Calculated properties

When WC-type ZrTe is calculated with GGA-PBEsol, the a-axis lattice constant is 3.736 Å, the c-axis length is 3.854 Å, the crystallographic density Dx is 7.799 g cm⁻³ and the mean distance to the closest neighbouring atom is 2.893 Å. When it is measured, a = 3.763, c = 3.862 Å (diffraction).

When B₂PSb (R3m) (-1.5% axial strain in the [0001] direction) is calculated with GGA-PBEsol, the a-axis lattice constant is 3.459 Å, the c-axis length is 16.74 Å, the crystallographic density Dx is 5.007 g cm⁻³, the mean distance to the closest neighbouring atom is 2.017 Å, the shortest B–X distance (X in the first shell) is 1.911 Å and the maximum first-shell B–neighbour separation r_max is 2.250 Å.

We ran r²SCAN on SiGe (P3̄m1) (ε_biax = +3% in the (0001) plane) and found that its a-axis lattice constant is 4.024 Å, its c-axis length is 6.411 Å, its crystallographic density Dx is 3.720 g cm⁻³, its mean distance to the closest neighbouring atom is 2.422 Å, its shortest Si–X distance (X in the first shell) is 2.422 Å and its maximum first-shell Si–neighbour separation r_max is 2.434 Å.

When CaMg2N2 (P-3m1) (-0.8% biaxial strain in the (0001) plane) is calculated with GGA-PBEsol, the a-axis lattice constant is 3.498 Å, the c-axis length is 6.072 Å, the crystallographic density Dx is 3.012 g cm⁻³, the mean distance to the closest neighbouring atom is 2.195 Å, the shortest Ca–X distance (X in the first shell) is 2.577 Å and the maximum first-shell Ca–neighbour separation r_max is 2.577 Å. Experiment gives unstrained CaMg2N2 (P-3m1) a = 3.54, c = 6.091 Å.

When LuIn₃ (Pm3̄m) is calculated with GGA-PBEsol, the a-axis lattice constant is 4.523 Å, the crystallographic density Dx is 9.324 g cm⁻³ and the mean distance to the closest neighbouring atom is 3.198 Å. In experiments on it, a = 4.553 Å (diffraction).

When Nb₂InC MAX phase is calculated with GGA-PBEsol, the a-axis lattice constant is 3.159 Å, the c-axis length is 14.33 Å, the crystallographic density Dx is 8.384 g cm⁻³ and the mean distance to the closest neighbouring atom is 2.384 Å. Experimentally, Nb2InC (P63/mmc) has a = 3.169, c = 14.352 Å (293 K, powder XRD) and a density of 8.3 g/cm³ (theoretical density from lattice parameters).

We ran GGA-PBEsol on 3C-SiC (F4̄3m) and found that its a-axis lattice constant is 4.356 Å, its crystallographic density Dx is 3.222 g cm⁻³, its mean distance to the closest neighbouring atom is 1.886 Å and its minimum nearest-neighbour distance for Si is 1.886 Å. In experiments on SiC (F-43m), a = 4.35 Å (fcc) and the density is 3.21 g/cm³ (3C).

When B1 NbC (ε_biax = -0.8% in the (111) plane) is calculated with GGA-PBEsol, the a-axis lattice constant is 4.435 Å, the crystallographic density Dx is 7.991 g cm⁻³, the mean distance to the closest neighbouring atom is 2.217 Å, the shortest Nb–X distance (X in the first shell) is 2.217 Å, the maximum first-shell Nb–neighbour separation r_max is 2.217 Å and the lattice strain Δd/d0 of the (111) planes is 0.583 %. In the lab, unstrained NbC (NaCl type, Fm-3m) shows a = 4.469 Å (293 K). In the lab, unstrained NbC (cubic, Fm-3m) shows a density of 7.82 g/cm³ (298 K).

We ran GGA-PBEsol on AlBN2 (P-4m2) (+3% biaxial strain in the (001) plane) and found that its a-axis lattice constant is 2.880 Å, its c-axis length is 4.041 Å, its crystallographic density Dx is 3.261 g cm⁻³, its mean distance to the closest neighbouring atom is 1.718 Å, its shortest B–X distance (X in the first shell) is 1.672 Å and its maximum first-shell B–neighbour separation r_max is 1.672 Å.

When In4As3Sb (I-42m) is calculated with GGA-PBEsol, the a-axis lattice constant is 6.201 Å, the c-axis length is 12.38 Å, the crystallographic density Dx is 5.620 g cm⁻³ and the mean distance to the closest neighbouring atom is 2.661 Å.

We ran GGA-PBEsol on TaNbN (P3m1) and found that its a-axis lattice constant is 3.100 Å, its c-axis length is 4.802 Å, its crystallographic density Dx is 11.96 g cm⁻³ and its mean distance to the closest neighbouring atom is 2.152 Å.

We ran GGA-PBEsol on NaInSe₂ (R3̄m) and found that its a-axis lattice constant is 3.970 Å, its c-axis length is 20.91 Å, its crystallographic density Dx is 5.161 g cm⁻³, its mean distance to the closest neighbouring atom is 2.822 Å, its shortest Na–X distance (X in the first shell) is 3.008 Å and its maximum first-shell Na–neighbour separation r_max is 3.008 Å. When it is measured, a = 3.972, c = 20.89 Å (powder, X-ray diffraction).

We ran GGA-PBEsol on Li₂O (Fm3̄m) and found that its a-axis lattice constant is 4.581 Å, its crystallographic density Dx is 2.064 g cm⁻³, its mean distance to the closest neighbouring atom is 1.984 Å and its mean interatomic distance between lithium and its 4 nearest neighbouring atoms is 1.984 Å. As measured, it has a = 4.62 Å (fluorite, X-ray diffraction) and a density of 2013 kg/m³ (298 K).

We ran GGA-PBEsol on zinc-blende AgI and found that its a-axis lattice constant is 6.448 Å, its crystallographic density Dx is 5.817 g cm⁻³, its mean distance to the closest neighbouring atom is 2.792 Å and its mean interatomic distance between silver and its 4 nearest neighbouring atoms is 2.792 Å. As measured, it has a = 6.496 Å (miersite, sphalerite type, 298 K, X-ray diffraction) and a density of 5.67 g/cm³ (sphalerite).

When stishovite (SiO₂) (at 2.5 GPa) is calculated with GGA-PBEsol, the a-axis lattice constant is 4.180 Å, the c-axis length is 2.679 Å, the crystallographic density Dx is 4.264 g cm⁻³, the mean distance to the closest neighbouring atom is 1.765 Å, the shortest Si–X distance (X in the first shell) is 1.765 Å and the maximum first-shell Si–neighbour separation r_max is 1.806 Å. When SiO2 (stishovite, P42/mnm) at ambient pressure is measured, a = 4.18, c = 2.667 Å and the density is 4.28 g/cm³ (calculated from X-ray cell).

When rock-salt NaF (Fm3̄m) (at 1.5 GPa) is calculated with GGA-PBEsol, the a-axis lattice constant is 4.585 Å, the crystallographic density Dx is 2.894 g cm⁻³, the mean distance to the closest neighbouring atom is 2.292 Å, the shortest Na–X distance (X in the first shell) is 2.292 Å, the maximum first-shell Na–neighbour separation r_max is 2.292 Å and the relative volume change is -2.785 %. Experiment gives NaF (villiaumite, Fm-3m) at ambient pressure a density of 2.8 g/cm³. Experiment gives NaF (villiaumite, rock salt, Fm-3m) at ambient pressure a = 4.634 Å (298 K, X-ray diffraction).

When AlBP2 (R3m) (+1.6% uniaxial strain along [0001]) is calculated with GGA-PBEsol, the a-axis lattice constant is 3.492 Å, the c-axis length is 18.13 Å, the crystallographic density Dx is 2.595 g cm⁻³, the mean distance to the closest neighbouring atom is 2.085 Å, the shortest B–X distance (X in the first shell) is 1.981 Å and the maximum first-shell B–neighbour separation r_max is 2.110 Å.

When cubic BAs (F-43m) is calculated with GGA-PBEsol, the a-axis lattice constant is 4.768 Å, the crystallographic density Dx is 5.252 g cm⁻³, the mean distance to the closest neighbouring atom is 2.065 Å, the shortest B–X distance (X in the first shell) is 2.065 Å and the maximum first-shell B–neighbour separation r_max is 2.065 Å. Measurements on it find a = 4.78 Å (powder X-ray diffraction) and a density of 5.22 g/cm³.

When rock-salt TaC (Fm-3m) (at 6 GPa) is calculated with GGA-PBEsol, the a-axis lattice constant is 4.414 Å, the crystallographic density Dx is 14.90 g cm⁻³, the mean distance to the closest neighbouring atom is 2.207 Å, the shortest Ta–X distance (X in the first shell) is 2.207 Å, the maximum first-shell Ta–neighbour separation r_max is 2.207 Å and the relative volume change is -1.665 %. As measured, TaC (Fm-3m) at ambient pressure has a = 4.45 Å and a density of 14.4 g/cm³ (X-ray).

We ran GGA-PBEsol on MgAgAs-type LuNiSb and found that its a-axis lattice constant is 6.184 Å, its crystallographic density Dx is 9.983 g cm⁻³ and its mean distance to the closest neighbouring atom is 2.678 Å. As measured, it has a = 6.219 Å (diffraction).

When cubic Na₂S is calculated with GGA-PBEsol, the a-axis lattice constant is 6.498 Å, the crystallographic density Dx is 1.890 g cm⁻³, the mean distance to the closest neighbouring atom is 2.814 Å and the mean interatomic distance between sodium and its 4 nearest neighbouring atoms is 2.814 Å. Experimentally, Na2S (Fm-3m) has a = 6.539 Å (antifluorite) and a density of 1.856 g/cm³ (C1).

We ran GGA-PBEsol on rutile IrO₂ (at 1.5 GPa) and found that its a-axis lattice constant is 4.462 Å, its c-axis length is 3.151 Å, its crystallographic density Dx is 11.87 g cm⁻³, its mean distance to the closest neighbouring atom is 1.949 Å, its shortest Ir–X distance (X in the first shell) is 1.949 Å and its maximum first-shell Ir–neighbour separation r_max is 1.984 Å. Experiment gives IrO2 (P42/mnm) at ambient pressure a density of 11.7 g/cm³. Experiment gives IrO2 (rutile, P42/mnm) at ambient pressure a = 4.49, c = 3.14 Å.

When TiRhCoAl (P4mm) is calculated with GGA-PBEsol, the a-axis lattice constant is 3.001 Å, the c-axis length is 5.758 Å, the crystallographic density Dx is 7.582 g cm⁻³ and the mean distance to the closest neighbouring atom is 2.534 Å.

We ran GGA-PBEsol on B3N2As (I-4m2) and found that its a-axis lattice constant is 2.834 Å, its c-axis length is 12.14 Å, its crystallographic density Dx is 4.609 g cm⁻³ and its mean distance to the closest neighbouring atom is 1.700 Å.